Simulation summary

YTaB4 (P6/mmm); a learned potential, at 300 K with vibrations, on a structure that the potential relaxed and DFT didn't; volume at room temperature from a machine-learned potential including vibrational effects 10.33 Å³ per atom
Zr5Si3N (P6_3/mcm); a learned potential, at 300 K with vibrations, on a structure that the potential relaxed and DFT didn't; volume at room temperature from a machine-learned potential including vibrational effects 16.79 Å³ per atom
Y5AsSe4 (Immm); a learned potential, at 300 K with vibrations, on a structure that the potential relaxed and DFT didn't; volume at room temperature from a machine-learned potential including vibrational effects 23.60 Å³ per atom
Zn3Te2Se (Cc); a learned potential, at 300 K with vibrations, on a structure that the potential relaxed and DFT didn't; volume at room temperature from a machine-learned potential including vibrational effects 26.37 Å³ per atom
calcite-type AlBO3 (R-3c); a learned potential, at 300 K with vibrations, on a structure that the potential relaxed and DFT didn't; volume at room temperature from a machine-learned potential including vibrational effects 7.91 Å³ per atom; vs observed: volume 7.91 Å³/atom (diffraction)
Ag2HfTe3 (C2/m); a learned potential, at 300 K with vibrations, on a structure that the potential relaxed and DFT didn't; volume at room temperature from a machine-learned potential including vibrational effects 27.34 Å³ per atom
Hf6C5 (C2/m); a learned potential, at 300 K with vibrations, on a structure that the potential relaxed and DFT didn't; volume at room temperature from a machine-learned potential including vibrational effects 13.72 Å³ per atom
CrB-type YSi; a learned potential, at 300 K with vibrations, on a structure that the potential relaxed and DFT didn't; volume at room temperature from a machine-learned potential including vibrational effects 21.47 Å³ per atom